When ClNZr (R-3m) is measured, the smallest direct gap is 3.4 eV (at an unstated temperature, by optical absorption). beta-ClNZr was studied in r2SCAN+rVV10, where its calculated smallest direct gap equals 2.443 eV. Within DFT-PBEsol, GeSc2Te4 in I-4m2, no. 119 is found to have a volume of 27.9 Å^3/atom. Within DFT-PBEsol, a Pb dopant on a Si site in cubic Si2Sr (1 of 16 replaced) is found to have a calculated gap between the highest occupied and lowest unoccupied levels of 0.000 eV. Within rev-vdW-DF2, NbTe4W in P-6m2, no. 187 is found to have a lattice constant a of 3.600 Å and a c of 13.91 Å. A Cd dopant on a Ga site in AlGaP2 in P-4m2, no. 115 (1 of 8 replaced) was studied in PBE+D3(BJ)-ATM (remark: doubtful), where its substitutional energy equals 1.63 eV. Within DFT-HSE06, Zn substituting for Sb in a sheet of BiSbSeTe2 (25% Zn) (remark: doubtful) is found to have an electron work function of 5.62 eV. GaInO3 in R3c, no. 161 was studied in DFT-PBEsol, where its lattice constant a equals 5.268 Å and its c equals 13.81 Å. Within MACE-MPA-0 (machine-learned potential), a Ge dopant on an In site in AlInS3 in R3c, no. 161 (1 of 6 replaced) is found to have a substitutional energy of 1.12 eV. As measured, TiSe (Pnma) has a volume of 17.56 Å³/atom (diffraction). TiSe in Pnma was studied in SevenNet-0 (machine-learned potential), where its volume equals 17.6 Å^3/atom. GeSi3 in P2/m was studied in PBE0@PBE, where its calculated smallest direct gap equals 1.517 eV. The (1 0 0) surface of GeSi in I-4m2, no. 119 (H-passivated thin film, t = 7.9 Å) was studied in DFT-PBEsol, where its conduction band minimum below the vacuum level equals 3.50 eV. Ga substituting for Zn (site 4 of 5) in MgZn5O6 in Cm (1 in 15) was studied in DFT-PBEsol, where its lattice constant a equals 11.84 Å, its unit-cell parameter b equals 3.248 Å, its c equals 7.660 Å, its mean dopant–neighbour distance over the 4 closest atoms equals 1.883 Å and its ΔV_atom/V_atom equals 0.690 %. Within DFT (LDA), TiW in Cmmm is found to have a formation energy per atom of -0.05 eV per atom. Within DFT (LDA), the (1 1 0) surface of Cr2In in I4/mmm, no. 139 (thickness t = 10.6 Å) is found to have an electron work function of 4.85 eV. An O dopant on a F site in cubic elpasolite F6KRb2V (8.33% O doping) was studied in RPBE, where its total spin moment per cell equals 3 μ_B and its largest on-site spin moment equals 1.295 μ_B. The (1 1 0) surface of F4LiV in I41/a, no. 88 (thickness t = 3.4 Å) was studied in DFT-PBEsol (remark: doubtful: differences from other cells or methods may come from unequal k-meshes, smearings or other settings), where its largest on-site spin moment equals 1.454 μ_B. NbW3Se3STe4 in Pm was studied in optB88-vdW, where its alloy formation enthalpy from the Pm parent compounds NbW3Se4Te4 and NbW3S4Te4 equals 5.140 meV atom⁻¹. Within DFT-PBE, BaSr3O2I4 in Cm is found to have a volume of 34.3 Å^3/atom. A neutral native Te interstitial in moncheite (PtTe2) (supercell of 27 atoms) was studied in DFT-r2SCAN, where its largest displacement of a host atom equals 2.231 Å. Within DFT-PBEsol, the (100) surface of TiNbO4 in I-4m2 (5.9 Å film) is found to have a D(E) averaged from about 0.2 eV below to about 0.2 eV above E_F of 0.377 states/eV per atom, a spin polarization near the Fermi level of 8.97 % and a largest on-site spin moment of 0.071 μ_B. Hf substituting for Al in Al2PBi in R-3m (under -1.2% of biaxial strain in the (0001) plane, 12.5% Hf) was studied in LDA (VWN), where its D(E) averaged from about 0.4 eV below to about 0.4 eV above E_F equals 0.468 states/eV per atom. Within DFT (LDA), In3Pd2 in P-3m1, no. 164 is found to have a D(E) averaged from about 0.2 eV below to about 0.2 eV above E_F of 0.325 states/eV per atom. Hf4Zr2C5N in Pm was studied in DFT-r2SCAN (remark: doubtful: it includes the strain energy of another functional's geometry), where its formation energy per atom equals -1.32 eV per atom. Within MACE-MPA-0 (machine-learned potential), the (1 1 0) surface of MoW4 in C2/m, no. 12 (thickness t = 4.2 Å) is found to have an E_surf of 3.36 J m-2.